How well do first-principles methods describe C10H8I2N2Pt (C2/c)?

Volume. Calculations give 13.27 Å³/atom with HSE06+D3, 12.72 Å³/atom with PET-MAD-S 1.6+D3(BJ) (machine-learned potential), 12.95 Å³/atom with r2SCAN+D3(BJ)-ATM, 12.8 Å³/atom with r2SCAN+D3(BJ), 12.82 Å³/atom with rVV10 and 12.64 Å³/atom with r2SCAN+rVV10. Experiment gives 13.24 Å³/atom (295 K, diffraction).